First-principles data

When MnMgS2 [C2/m, No. 12] (shear strain of +1.5% between the [001] and [010] directions) is calculated with PBE, the mean electron mass is 1.18 m_e. We ran r²SCAN on Sn2HfTiO6 [Amm2] and found that its hole mass (harmonic mean over directions) is 0.519 m_e. When ZrHf2CN2 [I4/mmm, No. 139] is calculated with r²SCAN (remark: doubtful: it includes the strain energy of another functional's geometry), the energy of formation is -1.74 eV/atom. We ran PBEsol on In4ISe2S [Cm] (at 4 GPa) and found that its density of states within about 0.2 eV of the Fermi level is 0.392 states/eV per atom. When SnZrS2Se2 [P-3m1, No. 164] is calculated with vdW-DF, the volume is 27.2 Å³/atom. We ran HSE06 on ordered Ge2.5Sn0.5N4 [R-3m, No. 166] and found that its calculated band gap is 2.64 eV. When HgRu3C [Pm-3m, No. 221] is calculated with rev-vdW-DF2, the density of states within about 0.2 eV of the Fermi level is 1.361 states/eV per atom. We ran PBEsol on AlB2N2P [P3m1, No. 156] and found that its shear modulus (Hill average) is 135.3 GPa, its Young's modulus (Hill average) is 335.0 GPa, its elastic constant C11 is 386.4 GPa, its elastic constant C12 is 154.3 GPa and its elastic constant C13 is 78.07 GPa. We ran PBEsol on Ruddlesden–Popper Ti2Sr3O7 and found that its volume is 12.8 Å³/atom. Experimentally, Ti2Sr3O7 (I4/mmm) has a volume of 12.92 Å³/atom (diffraction). We ran SevenNet-0 (machine-learned potential) on Sn2Rb2O5 [P4/mmm, No. 123] and found that its volume is 17.0 Å³/atom. When CuRhSbAs [P3m1, No. 156] is calculated with PBEsol, the calculated band gap is 0.00 eV. When fluorite HfO2 is calculated with WC, the calculated smallest direct gap is 3.692 eV. Experiment gives HfO2 (monoclinic, P21/c) a smallest direct gap of 5.61 eV (powder, 300 K, diffuse reflectance). We ran PBE on 3R-AlCuO2 (remark: doubtful) and found that its hole mass (harmonic mean over directions) is 2.171 m_e. As measured, AlCuO2 (R-3m) has a hole mass of 0.9 m_e (delafossite 3R, single crystal, in the basal plane, 300 K, ARPES). We ran LDA on Ir5Rh [Pmm2] and found that its density of states within about 0.4 eV of the Fermi level is 1.296 states/eV per atom. We ran PBE on Ga2PAs [P3m1] (at 4.5 GPa) and found that its lowest optical phonon at the zone centre (negative if imaginary) is 58.71 cm⁻¹. When ordered Cs0.5Na0.5F [P4/mmm, No. 123] is calculated with PBEsol, the energy of formation is -2.45 eV/atom. We ran PBE on AlGaInP3 [Imm2, No. 44] and found that its calculated smallest direct gap is 1.517 eV. We ran PBE+D3 on In2Ga2P3As [Pmm2] and found that its calculated smallest direct gap is 0.636 eV. When Ta6CP5 [P2/m, No. 10] is calculated with PBEsol, the density is 11.46 g/cm³, the mean distance to the nearest neighbour is 2.366 Å, the lattice constant a is 6.136 Å, the lattice constant b is 3.393 Å, the lattice constant c is 8.717 Å and the β of the conventional cell is 91.28 °. We ran MACE-MPA-0 (machine-learned potential) on W2N [P-31m, No. 162] and found that its volume is 12.5 Å³/atom. We ran PBE on TiSrO3 [Pm-3m, No. 221] (in the SrHfO3 lattice) and found that its Poisson's ratio (Hill average) is 0.169, its longitudinal speed of sound in a polycrystal is 6.251 km/s, its transverse speed of sound in a polycrystal is 3.944 km/s and its elastic Debye temperature is 531.5 K. In the lab, TiSrO3 (Pm-3m) shows a Debye temperature of 433 K (oxygen-deficient, n-type). In the lab, TiSrO3 (perovskite, Pm-3m) shows a transverse speed of sound of 4.77 km/s (isotropic aggregate). In the lab, unstrained TiSrO3 (Pm-3m) shows a Poisson's ratio of 0.236. In the lab, unstrained TiSrO3 (perovskite structure, Pm-3m) shows a longitudinal speed of sound of 8.03 km/s (polycrystal). We ran PBE0 on α-FeBiO3 (under 5 GPa) and found that its calculated band gap is 3.97 eV. When pyrite-type HAlO2 (initialized in the P213 phase) is calculated with PBE, the energy relative to the Pa-3 structure is 0.00 meV/atom. We ran PBE on cubic GeSe and found that its volume is 22.9 Å³/atom. Experiment gives GeSe (Pnma) a volume of 22.91 Å³/atom (diffraction). When AlCuAuLi [F-43m, No. 216] (in the LiAuAgAl lattice) is calculated with PBEsol, the mean distance to the nearest neighbour is 2.723 Å and the mean distance from the Cu site to its 8 nearest neighbours is 2.723 Å. We ran PBE+D3(BJ) on ZrHf2Se3Te3 [Cm, No. 8] (uniaxial [010] strain of +2%, laterally clamped) and found that its mean distance to the nearest neighbour is 2.738 Å, its shortest distance from Hf to its first shell of neighbours is 2.662 Å and its longest distance from Hf to its first shell of neighbours is 2.897 Å. We ran GFN1-xTB (tight binding) on ordered Si0.125Ge0.875 [P-43m, No. 215] and found that its Vickers hardness (empirical estimate) is 5.118 GPa, its longitudinal speed of sound in a polycrystal is 4.991 km/s, its transverse speed of sound in a polycrystal is 2.702 km/s and its elastic Debye temperature is 311.3 K. We ran PBEsol on SiTa [I-4m2, No. 119] and found that its energy of formation is 0.11 eV/atom. We ran LDA on rock-salt PbTe [Fm-3m, No. 225] ((001) in-plane biaxial strain of +0.5%) and found that its volume is 32.4 Å³/atom. Experimentally, unstrained PbTe (Fm-3m) has a volume of 33.73 Å³/atom (diffraction). We ran r²SCAN on Li2MgPbGe2 [R3m] (remark: doubtful: it includes the strain energy of another functional's geometry) and found that its energy of formation is -0.21 eV/atom. When Hf3Si3N8 [Pm, No. 6] is calculated with MACE-MPA-0 (machine-learned potential), the volume is 13.2 Å³/atom. We ran PBEsol on ordered Sn0.2Ge0.8Se [Cm, No. 8] and found that its mean distance from the Se site to its 6 nearest neighbours is 2.844 Å.